triclinic Cr3O8 (P-1) was studied in r²SCAN+U, where its site magnetic moment (max.) equals 1.62 μB, its J_s equals 0.00 T and its ferromagnetic stabilization energy relative to the lowest competing magnetic order equals -6 meV per magnetic atom.

Within DFT (r2SCAN), rhombohedral Mg7Si3Te (R3m) is found to have a theoretical direct gap E_g^dir of 0.50 eV.

Within DFT (r2SCAN), trigonal Cs2LiInF6 (P-3m1) is found to have a mean atomic volume of 18.4 A^3/atom.

orthorhombic Li3TaO4 (lithium orthotantalate) (Pmn2_1) was studied in DFT (PBE), where its theoretical direct gap E_g^dir equals 5.43 eV. As measured, Li3TaO4 (alloy, Fm-3m) has a smallest direct gap of 4.95 eV (diffuse reflectance).

Within hybrid DFT (HSE06), trigonal Li2AlRhS4 (P-3m1) is found to have a theoretical direct gap E_g^dir of 2.59 eV.

Within DFT (r2SCAN), orthorhombic Li2CdGeSe4 (Pmn2_1) is found to have a mean atomic volume of 24.8 A^3/atom.

Within r²SCAN+rVV10, I2O5 (P21/c) is found to have a B_0 of 32 GPa.

Within DFT (r2SCAN), tetragonal LuSeF (P4/nmm) is found to have a r2SCAN-calculated ε_inf of 6.23.

Within r²SCAN+rVV10, tetragonal ZnAl4TcSe8 (P-4) is found to have a D_calc of 4.38 g/cm3, a formation energy with respect to competing phases of 146 meV per atom and a cohesive energy (E_coh) of 3.97 eV/atom.

Within r²SCAN+U, NaV2O5 (C2/m) is found to have a mean atomic volume of 11.8 A^3/atom. Measurements on NaV2O5 (Pmmn) find a volume of 12.12 Å³/atom (diffraction).

RbNa2BN2 (I4/mmm) was studied in DFT (r2SCAN), where its D_calc equals 3.00 g/cm3, its formation energy with respect to competing phases equals -47 meV per atom and its cohesive energy (E_coh) equals 3.76 eV/atom.

Within r²SCAN+rVV10, brucite Mg(OH)2 (P-3m1) (no spin) is found to have a mean atomic volume of 7.8 A^3/atom. Experimentally, Mg(OH)2 (P-3m1) has a volume of 8.15 Å³/atom (diffraction).

Within DD-r²SCANH with spin-orbit coupling, RbICl2 (R-3m) is found to have a DD-r2SCANH minimum direct gap minus fundamental gap of 0.36 eV.

Within DFT (r2SCAN), tetragonal CoB (cobalt monoboride) (I4_1/amd) is found to have a rigidity modulus of 162 GPa and a modulus of elasticity of 414 GPa.

Within DFT (r2SCAN), orthorhombic FeBeB (Cmcm) is found to have a total magnetic moment per atom of 0.00 μ_B/atom.

Within DFT (r2SCAN), orthorhombic TlSrBr3 (Pnma) is found to have a D_calc of 4.80 g/cm3, a formation energy with respect to competing phases of 20 meV per atom and a cohesive energy (E_coh) of 3.41 eV/atom.

monoclinic MnV2O6 (manganese metavanadate) (C2) was studied in r²SCAN+U, where its D_calc equals 2.68 g/cm3 and its formation energy with respect to competing phases equals 56 meV per atom.

Within DFT (r2SCAN), orthorhombic CeYSc2O6 (Pmn2_1) is found to have a D_calc of 5.43 g/cm3, a formation energy with respect to competing phases of 11 meV per atom and a cohesive energy (E_coh) of 7.14 eV/atom.

Cs2NaGaP2 (Ibam) was studied in rev-vdW-DF2, where its total magnetic moment per atom equals 0.00 μ_B/atom.

trigonal MnBr3 (manganese tribromide) (P-31m) was studied in DFT (r2SCAN), where its total magnetic moment per atom equals 0.25 μ_B/atom.

Within r²SCAN+rVV10, monoclinic RaBaPo2Te2 (C2) is found to have a D_calc of 6.92 g/cm3 and a cohesive energy (E_coh) of 3.58 eV/atom.

Within DFT (r2SCAN), tetragonal Ta4Rh5Sb5 (I-4) is found to have a total magnetic moment per atom of 0.00 μ_B/atom.

PdSn4 (Ccce) was studied in DFT (r2SCAN), where its D_calc equals 8.00 g/cm3, its formation energy with respect to competing phases equals 55 meV per atom, its cohesive energy (E_coh) equals 3.58 eV/atom and its total density of states (TDOS) at E_F equals 0.32 per eV per atom.

HfZr2Se4S2 (C2/m) was studied in r²SCAN+rVV10, where its D_calc equals 5.55 g/cm3, its formation energy with respect to competing phases equals 9 meV per atom and its cohesive energy (E_coh) equals 5.60 eV/atom.